{"compound": "InCoRhTi", "space_group": "I-4m2, tetragonal", "method": "PET-OMat-S (machine-learned potential)", "bulk elastic modulus [GPa]": 161}
{"compound": "Ni", "space_group": "Fm-3m, cubic", "measured": "C12 = 147.3 GPa (single crystal, 293 K, adiabatic), C44 = 124 GPa (cubic, single crystal, 298 K, adiabatic), ordered moment = 0.6 μB (for Ni, reduced to saturation at 0 K), Poisson's ratio = 0.31 (293 K), longitudinal speed of sound = 5.79 km/s (polycrystal), transverse speed of sound = 3 km/s (isotropic)", "method": "GGA-PBEsol", "C12 [GPa]": 182.4, "C44 [GPa]": 148.4, "largest single-site spin moment (m_max) [μ_B]": 0.653, "Poisson's ratio (Voigt–Reuss–Hill average)": 0.295, "aggregate compressional wave velocity V_P [km/s]": 6.276, "polycrystalline transverse sound velocity [km/s]": 3.381}
{"compound": "CoRh2As", "space_group": "I4/mmm, tetragonal", "system": "lattice parameters set to Rh2CoSb values", "method": "HSE", "calculated electronic band gap [eV]": 0.0}
{"compound": "C6Cl2N2S4", "space_group": "P21/c", "system": "at 2 GPa", "measured": "C6Cl2N2S4 (P21/c) at ambient pressure: volume = 16.90 Å³/atom (293 K, diffraction)", "method": "rVV10", "volume per atom [A^3/atom]": 15}
{"compound": "C8H26Al2N4", "space_group": "P-1", "system": "-1% biaxial strain in the (001) plane", "method": "rVV10", "remark": "doubtful", "m_h* (harmonic average over directions) [m0]": 3.057}
{"compound": "V5Al4", "space_group": "I4/mmm", "system": "-1% biaxial strain in the (110) plane", "method": "r²SCAN", "cell length a [Å]": 8.661, "c-axis lattice parameter [Å]": 3.342, "crystallographic density D_x [g/cc]": 4.804, "mean nearest-neighbour distance [Å]": 2.576, "min. V–1NN distance [Å]": 2.546, "maximum distance from V to its first-shell neighbors [Å]": 2.968}
{"compound": "Ga4LiNa3C4", "space_group": "P-6m2, hexagonal", "method": "PET-OMAD-S (machine-learned potential)", "volume per atom [A^3/atom]": 15}
{"compound": "MgSn4S5", "space_group": "I4/m", "method": "SOGGA", "remark": "doubtful: the cell is unstable against strain in DFT", "bulk elastic modulus [GPa]": 57}
{"compound": "CBr3F", "space_group": "Pnma", "system": "at 1.5 GPa", "method": "r2SCAN+D3(BJ)", "volume per atom [A^3/atom]": 23}
{"compound": "Ni3Li", "space_group": "Pmm2", "method": "r²SCAN", "remark": "without LO-TO splitting", "highest-frequency Γ mode without LO–TO splitting [cm⁻¹]": 479}
{"compound": "BaHTeI", "space_group": "P63mc, hexagonal", "method": "HSE", "calculated electronic band gap [eV]": 3.3}
{"compound": "Sc2Ni3MnGe4", "space_group": "P-4m2", "method": "DFT-LDA", "remark": "doubtful", "magnetic moment [μB/atom]": 0.2}
{"compound": "Lu2AsBi", "space_group": "P4/nmm", "method": "GGA-PBEsol", "remark": "without LO-TO splitting", "highest-frequency Γ mode without LO–TO splitting [cm⁻¹]": 222}
{"compound": "PbLi8", "space_group": "I4/mmm, tetragonal", "method": "r²SCAN", "remark": "without LO-TO splitting", "highest-frequency Γ mode without LO–TO splitting [cm⁻¹]": 326}
{"compound": "Y2Si2O7", "space_group": "C2/m", "system": "on the lattice of La2Si2O7", "method": "HSE", "calculated direct band gap [eV]": 5.936}
{"compound": "CuPtBa2", "space_group": "R3m, rhombohedral", "system": "under biaxial strain of -0.75% in the (0001) plane", "method": "r²SCAN", "electronic density of states near the Fermi level (within about 0.2 eV) [states/eV per atom]": 0.856, "mean magnitude of the group velocity on the Fermi surface [10⁵ m/s]": 3.333, "elastic strain energy [meV/atom]": 1.034, "avg. in-plane stress (+ = tension) [GPa]": -0.589}
{"compound": "OsS2Br12", "space_group": "C2/m", "method": "r2SCAN+rVV10", "magnetic moment [μB/atom]": 0.1}
{"compound": "InIrY", "space_group": "C2/m, monoclinic", "method": "r²SCAN", "volume per atom [A^3/atom]": 22}
{"compound": "ZrTeFI", "space_group": "R3m", "system": "R3m order with 55% unlike pairs", "method": "vdW-DF3-opt1", "calculated electronic band gap [eV]": 0.7}
{"compound": "PtNi2Si4", "space_group": "R-3m", "method": "SCAN+rVV10", "volume per atom [A^3/atom]": 13}
{"compound": "Co2W", "space_group": "C2/m, monoclinic", "system": "at a pressure of 12 GPa", "method": "r²SCAN", "maximum distance from W to its first-shell neighbors [Å]": 2.745, "(V − V_0)/V_0 [%]": -3.601}
{"compound": "Al5Mn2Mo", "space_group": "I4/mmm, tetragonal", "system": "-4.5% uniaxial deformation along [100]", "method": "GGA-PBEsol", "magnetic moment [μB/atom]": 0.5}
{"compound": "Bi2CoO6", "space_group": "P-31m, trigonal", "method": "r²SCAN", "bulk elastic modulus [GPa]": 130}
{"compound": "Ti2NbS3Te3", "space_group": "P3m1", "method": "r2SCAN+D3(BJ)", "remark": "doubtful", "electronic density of states near the Fermi level (within about 0.2 eV) [states/eV per atom]": 0.603}